Formula & Symmetry & Case & Functional & Remark & Result & observed \\
\hline
tetragonal AlBCdS4 & I-4 & - & GW (G₀W₀@r2SCAN) & - & calculated band gap Eg 4.53 eV & - \\
trigonal C8Nb3Y6 & P-31m & compare: mixture & PBEsol against the same mixture relaxed again & - & formation energy with respect to competing phases (PBEsol) 71 meV atom⁻¹ & - \\
triclinic Cs2F12MoTe & P1 & - & G₀W₀@r2SCAN (with r2SCAN's spin-orbit coupling added) & - & calculated minimum direct band gap (G0W0+SOC) 5.43 eV; calculated G₀W₀+SOC gap difference Eg(direct) − Eg(fundamental) 0.02 eV & - \\
triclinic AuBCu5Ge5O18 & P1 & - & r2SCAN+U & - & magnetization M 0.00 μ_B/atom & - \\
tetragonal FGaO3Ti & P4_2/m & - & HSE06 & - & calculated lowest direct bandgap 3.93 eV & - \\
cubic B6Mg2Ni21(111) surface & Fm-3m & - & RPBE & - & DFT-RPBE adsorption energy E_ads of H -0.56 eV; OH adsorption energy (RPBE) -0.35 eV; difference in adsorption energy (H minus OH) calculated with the RPBE functional -0.20 eV & - \\
trigonal HfN12W7(11-25) surface & P-31m & - & r²SCAN & - & surface energy per unit area 2.17 J/m^2 & - \\
hexagonal GeMoSc & P-62m & - & r²SCAN & - & V/N 17.5 Å³ per atom & - \\
trigonal As6Ba2In5La & P3m1 & - & r²SCAN & - & D_calc 5.66 g cm⁻³; energy above the lowest-energy combination of other phases 29 meV atom⁻¹; cohesive energy (E_coh) 3.52 eV/atom & - \\
tetragonal GaNaSe2 & I-42d & - & r²SCAN & - & magnetization M 0.00 μ_B/atom & - \\
tetragonal ordered MgIn0.2Al1.8Te4 & I-4 & - & r2SCAN+rVV10 & - & E_form -0.68 eV/atom & - \\
hexagonal CoN4V3(0001) surface & P6_3/mmc & - & r²SCAN & - & surface energy per unit area 2.83 J/m^2 & - \\
KGd(CO3)2 & C2/c & - & r²SCAN & - & E_form -2.22 eV/atom & - \\
Fe3AlSi2 & P4/mmm & (102) surface, no spin & r²SCAN & - & work function Φ 4.48 eV & - \\
Ni6B5 & Pnma & - & r²SCAN & - & E_form -0.26 eV/atom & - \\
tetragonal Mg2RuTa & P4/nmm & - & r²SCAN & - & E_form -0.26 eV/atom & - \\
orthorhombic CdF16V7 & Immm & - & r2SCAN+U & - & bulk modulus B 103 GPa & - \\
NaZr4(CN2)2N4 & P-6m2 & - & r²SCAN & - & D_calc 4.55 g cm⁻³; energy above the lowest-energy combination of other phases 207 meV atom⁻¹; cohesive energy (E_coh) 6.22 eV/atom; Fermi-level density of states 0.12 per eV per atom & - \\
tetragonal Ba40Bi14GeMoO16 & I4/mmm & - & r2SCAN+rVV10 & - & highest magnetic moment on any atom 4.57 μ_B; μ0M 0.00 T; energy of the lowest non-ferromagnetic order relative to the ferromagnetic state -3 meV per magnetic atom & - \\
Pb2InTe2Br & Immm & (103) surface & r2SCAN+rVV10 & - & surface energy per unit area 0.32 J/m^2 & - \\
orthorhombic copper(I) tetrathiophosphate & Pmn2_1 & - & r2SCAN+rVV10 & - & V/N 16.9 Å³ per atom & volume = 17.52 Å³/atom (diffraction) \\
Al2SbP & P-4m2 & - & r2SCAN+rVV10 & - & calculated band gap Eg 0.90 eV & - \\
trigonal I6PbTh & P-31c & - & r²SCAN & - & E_form -1.19 eV/atom & - \\
hexagonal AgGeTm & P-62m & - & r²SCAN & - & bulk modulus B 97 GPa & - \\
SrGa4Se7 & Pmn21 & - & HSE06 & - & calculated band gap Eg 2.76 eV & - \\
HfFe6Ge6 & Immm & - & r²SCAN & - & shear modulus μ 83 GPa; Young's modulus 209 GPa & - \\
C49 hafnium digermanide(131) surface & - & - & r²SCAN & - & work function Φ 4.40 eV & - \\
InSn4Sb & R-3m & - & r²SCAN & - & D_calc 5.68 g cm⁻³; energy above the lowest-energy combination of other phases 104 meV atom⁻¹; Fermi-level density of states 0.41 per eV per atom & - \\
tetragonal ordered Mg0.5Cd0.5SnAs2(101) surface & I-4 & - & r²SCAN & may be polar & surface energy per unit area 0.73 J/m^2 & - \\
Ba3Ir2O9 & P63/mmc & - & r²SCAN & - & highest magnetic moment on any atom 0.97 μ_B; μ0M 0.00 T & - \\
rhombohedral dimolybdenum trioxide & R-3c & - & r2SCANh & - & highest magnetic moment on any atom 0.95 μ_B; μ0M 0.00 T & - \\
MgCdTe2 & R-3m & - & r2SCAN+rVV10 & - & V/N 26.9 Å³ per atom & - \\